trigonal Al2GaP3 (space group P3m1), +1% uniaxial deformation along [0001] by PET-OMAD-S+D3(BJ) (machine-learned potential) => directionally averaged lattice thermal conductivity κ_L at 300 K 43.29 W/mK, basal-plane (⊥ c) lattice thermal conductivity at T = 300 K 48.44 W/mK, κ_L along the c axis at 300 K 33.00 W/mK, directionally averaged lattice thermal conductivity at 300 K without isotope scattering 44.30 W/mK
orthorhombic HfO2 (space group Pbcn) by PET-OMAD-S (machine-learned potential) => directionally averaged lattice thermal conductivity κ_L at 300 K 9.720 W/mK, directionally averaged lattice thermal conductivity at 300 K without isotope scattering 9.754 W/mK; vs measured: HfO2 (monoclinic, P21/c): thermal conductivity 1.14 W/(m K)
B4 MgSe, -2.4% (10-10) biaxial strain by PET-MAD-S 1.6 (machine-learned potential) => directionally averaged lattice thermal conductivity κ_L at 300 K 20.12 W/mK, basal-plane (⊥ c) lattice thermal conductivity at T = 300 K 19.22 W/mK, κ_L along the c axis at 300 K 21.92 W/mK, directionally averaged lattice thermal conductivity at 300 K without isotope scattering 21.89 W/mK
In2Ga5AlN8 (space group P3m1) by PET-MAD-S 1.6 (machine-learned potential) => directionally averaged lattice thermal conductivity κ_L at 300 K 59.04 W/mK, basal-plane (⊥ c) lattice thermal conductivity at T = 300 K 76.24 W/mK, κ_L along the c axis at 300 K 24.64 W/mK, directionally averaged lattice thermal conductivity at 300 K without isotope scattering 63.45 W/mK
cubic NiSbY (space group F-43m) by PET-OMat-S (machine-learned potential) => directionally averaged lattice thermal conductivity κ_L at 300 K 8.245 W/mK, directionally averaged lattice thermal conductivity at 300 K without isotope scattering 8.480 W/mK; vs measured: thermal conductivity 2.3 W/(m K) (300 K, lattice part)
ZnHg3S4 (space group P-43m) by r²SCAN => directionally averaged lattice thermal conductivity κ_L at 300 K 0.864 W/mK, directionally averaged lattice thermal conductivity at 300 K without isotope scattering 0.869 W/mK
tetragonal Al2Ga3N5 (space group I-4m2), under 4 GPa pressure by PET-OMAD-S (machine-learned potential) => directionally averaged lattice thermal conductivity κ_L at 300 K 99.27 W/mK, basal-plane (⊥ c) lattice thermal conductivity at T = 300 K 118.7 W/mK, directionally averaged lattice thermal conductivity at 300 K without isotope scattering 107.4 W/mK; vs measured: Al0.4Ga0.6N (alloy, P63mc): thermal conductivity 25 W/(m K) (300 K, 0.7 um thick HVPE film on sapphire, 3-omega)
tetragonal MgO2Zn (space group P4/mmm), -1.5% uniaxial deformation along [110] by PET-MAD-S 1.6 (machine-learned potential) => directionally averaged lattice thermal conductivity κ_L at 300 K 17.67 W/mK, basal-plane (⊥ c) lattice thermal conductivity at T = 300 K 19.74 W/mK, κ_L along the c axis at 300 K 13.53 W/mK, directionally averaged lattice thermal conductivity at 300 K without isotope scattering 18.20 W/mK